Calculated properties

1. calcite-type ScBO3 (space group R-3c): AM05 volume 9.9 A^3/atom; vs experimental value: volume = 9.93 Å³/atom (diffraction)
2. hexagonal CdTe: DFT (PBE) volume 36.4 A^3/atom; vs experimental value: CdTe (F-43m): volume = 34.01 Å³/atom (diffraction)